crystal, symmetry, system, method, remark, result, measured
Pb3CGe2, "I-4m2, tetragonal", -, PET-OMat-S (machine-learned potential), -, elastic constant C44 27.68 GPa, -
ScSbSeTe2, -, nanosheet, HSE06, -, theoretical minimum vertical band gap 1.595 eV, -
TiMnO4, "Cmmm, orthorhombic", -, r²SCAN, doubtful, harmonic mean of the directional hole effective masses 2.768 m₀, -
OsAgS3, "R3c, rhombohedral", +2% biaxial strain in the (0001) plane, revPBE, -, density of electronic states g(E) within roughly 0.2 eV on either side of the Fermi level 0.694 states/eV per atom, -
MnPTe3, -, nanosheet, HSE06, -, magnetic moment 0.2 Bohr magnetons per atom, -
VNbCN, "P-6m2, hexagonal", -, r²SCAN, -, density of electronic states g(E) within roughly 0.2 eV on either side of the Fermi level 0.513 states/eV per atom; ⟨v_F⟩ 4.737 10⁵ m/s, -
Ba3ZrTi2O9, "Pmm2, orthorhombic", -1% uniaxial strain along [001], r²SCAN, doubtful, harmonic mean of the directional hole effective masses 1.331 m₀, -
As3Sb, "Pm, monoclinic", -, PET-OMat-S (machine-learned potential), -, bulk modulus K 41 GPa, -
Ta2Nb3MoC6, "P3m1, trigonal", -, PBEsol, -, volume per atom 11 Å^3/atom, -
Ba3HfSn2O9, "P4/mmm, tetragonal", -, r²SCAN, -, theoretical band-gap energy 2.3 eV, -
α-quartz silica, -, -, MS2, -, volume per atom 13 Å^3/atom, "volume = 12.56 Å³/atom (298 K, diffraction)"
rock-salt lead selenide, -, "+3% uniaxial strain along [110], other dimensions held", rev-vdW-DF2, -, average nearest-neighbor distance 3.085 Å; min. Pb–1NN distance 3.085 Å; longest Pb bond length in the first coordination shell 3.131 Å, -
Cd2SnO4, Fd-3m, -, r²SCAN, -, volume per atom 14 Å^3/atom, Cd2SnO4 (Pbam): volume = 12.51 Å³/atom (diffraction)
TiHfO4, "Cmmm, orthorhombic", on the lattice of SnHfO4, HSE06, -, theoretical minimum vertical band gap 3.584 eV, -
CuGaAsCl, Cc, -0.75% uniaxial strain along [010], PBE, -, theoretical band-gap energy 0.3 eV, -
SiGe, "P3m1, trigonal", -, PBE, -, theoretical minimum vertical band gap 0.655 eV, -
GeZrO4, P-4m2, -, PBE, -, electron effective mass 0.26 m₀, -
PbHfO2S, "P4/mmm, tetragonal", at 3 GPa, HSE06, -, theoretical minimum vertical band gap 1.900 eV, -
rhombohedral antimony, -, -2% biaxial strain in the (0001) plane, PBE, -, a 4.289 Å; unit cell dimension c 11.84 Å; density ρ 6.432 g/cm^3; average nearest-neighbor distance 2.928 Å; min. Sb–1NN distance 2.928 Å; longest Sb bond length in the first coordination shell 2.928 Å, "unstrained Sb (rhombohedral, R-3m): a = 4.307, c = 11.273 Å (hexagonal axes); unstrained Sb (trigonal, R-3m): density = 6.62 g/cm³ (293 K)"
GeSb2S4, -, nanosheet, LDA, doubtful: the gap is so narrow that the bands may be crossed or inverted, theoretical minimum vertical band gap 0.394 eV, -
InGa5N6, "P31m, trigonal", -2% biaxial strain in the (10-10) plane, PBEsol, -, theoretical minimum vertical band gap 1.460 eV, -
Ta3NbWMo3, "Cmm2, orthorhombic", -, PET-OMAD-S (machine-learned potential), -, shear modulus (VRH average) 62.60 GPa; Young's modulus E in the Hill approximation 171.4 GPa, -
HfTiZr2O8, "I-42m, tetragonal", +0.75% uniaxial strain along [001], PET-OMat-S (machine-learned potential), -, volume per atom 11 Å^3/atom, -
Ga2AsP, "Cm, monoclinic", -1% uniaxial strain along [001], HSE06@PBE, -, theoretical band-gap energy 1.7 eV, "unstrained Ga2AsP (alloy, F-43m): band gap = 2.0 eV (300 K)"